Simulation summary

t-Se was studied in revPBE+D3(BJ), where its volume equals 23.3 Å³ per atom. In the lab, it shows a volume of 27.10 Å³/atom (diffraction).
Within PET-MAD-S 1.6 (machine-learned potential), Al3In (Pm-3m) is found to have a volume of 18.3 Å³ per atom.
YGa3 (P63/mmc) was studied in GGA-PBEsol, where its volume equals 18.7 Å³ per atom.
Zn<sub>3</sub>CdS<sub>3</sub>Se (#38) was studied in MACE-MPA-0 (machine-learned potential), where its volume equals 22.5 Å³ per atom.
Within GGA-PBEsol, L10 NiFe (#123) is found to have a volume of 10.7 Å³ per atom. Experiment gives NiFe (P4/mmm) a volume of 11.49 Å³/atom (diffraction).
GaInN2 (R-3m) was studied in PET-MAD-S 1.6+D3(BJ) (machine-learned potential), where its volume equals 10.9 Å³ per atom.
Li<sub>3</sub>Sc (#221) was studied in PET-OMat-S (machine-learned potential), where its volume equals 21.3 Å³ per atom.
cinnabar-type HgTe was studied in GGA-PBE, where its volume equals 33.8 Å³ per atom. In experiments on HgTe (F-43m), the volume is 33.85 Å³/atom (diffraction).
Within PET-OMat-S+D3(BJ) (machine-learned potential), HfTi<sub>2</sub>VO<sub>8</sub> (#8) is found to have a volume of 12.7 Å³ per atom.
GaAlInB<sub>5</sub>N<sub>8</sub> (#6) was studied in PET-OMAD-S (machine-learned potential), where its volume equals 8.2 Å³ per atom.
Li2TaNbO6 (C2) was studied in GGA-PBE, where its volume equals 12.5 Å³ per atom.
Y<sub>3</sub>Sc<sub>2</sub>InN<sub>6</sub> (#8) was studied in PET-OMAD-S+D3(BJ) (machine-learned potential), where its volume equals 12.7 Å³ per atom.
Within GGA-PBEsol, Cd4Mg2Zn2Se3Te5 (Pm) is found to have a volume of 29.9 Å³ per atom.
NaInO<sub>2</sub> (#166) was studied in GGA-PBE, where its volume equals 12.9 Å³ per atom.
Within PBEsol+D3(BJ), calcite-type CdCO<sub>3</sub> is found to have a volume of 11.3 Å³ per atom. Experimentally, it has a volume of 11.39 Å³/atom (diffraction).
Si3GeAs4O2 (P1) was studied in GGA-PBEsol, where its volume equals 20.0 Å³ per atom.
Within GGA-PBE, VMoCo<sub>2</sub>Ni<sub>2</sub> (#5) is found to have a volume of 11.8 Å³ per atom.
Within SevenNet-0 (machine-learned potential), CaAgP (P-62m) is found to have a volume of 20.3 Å³ per atom. Measurements on CaAgP (P-62m) find a volume of 19.93 Å³/atom (diffraction).
Within r²SCAN, Si3C (P3m1) is found to have a volume of 14.7 Å³ per atom.
Within PBE+U, CsRbCu<sub>2</sub>Hf<sub>2</sub>N<sub>4</sub> (#121) is found to have a volume of 19.4 Å³ per atom.
BeGeAs<sub>2</sub> (#160) was studied in GGA-PBEsol, where its volume equals 19.7 Å³ per atom.
Within GFN1-xTB (tight binding), Ga<sub>2</sub>Al<sub>2</sub>P<sub>3</sub>As (#8) is found to have a volume of 22.0 Å³ per atom.
Within GGA-PBEsol, SnGe<sub>4</sub>Si (#156) is found to have a volume of 24.2 Å³ per atom.
Within GGA-PBE, OsFeNi2B4 (Pm) is found to have a volume of 8.5 Å³ per atom.
Cd<sub>4</sub>Te<sub>3</sub>Se (#215) was studied in GGA-PBE, where its volume equals 35.1 Å³ per atom.
zinc-blende ZnS (F-43m) was studied in revPBE+D3(BJ), where its volume equals 19.1 Å³ per atom. Measurements on ZnS (F-43m) find a volume of 19.09 Å³/atom (diffraction).
Within GGA-PBE, tetragonal perovskite SrRuO<sub>3</sub> (#140) is found to have a volume of 12.4 Å³ per atom. Experiment gives SrRuO3 (Pnma) a volume of 12.08 Å³/atom (diffraction).
ZnGaAlO<sub>4</sub> (#74) was studied in GGA-PBEsol, where its volume equals 9.9 Å³ per atom.
Within r²SCAN, seifertite (SiO2) (Pbcn) is found to have a volume of 7.7 Å³ per atom. Experiment gives SiO2 (P3221) a volume of 12.55 Å³/atom (diffraction).
VW<sub>2</sub>Si<sub>6</sub> (#12) was studied in MACE-MPA-0 (machine-learned potential), where its volume equals 13.3 Å³ per atom.
Within PET-OMAD-S+D3(BJ) (machine-learned potential), Bi<sub>2</sub>Sb<sub>2</sub>Te<sub>5</sub>Se (#6) is found to have a volume of 29.8 Å³ per atom.
Within PET-OMat-S+D3(BJ) (machine-learned potential), CsRbK2Se6 (Cm) is found to have a volume of 32.4 Å³ per atom.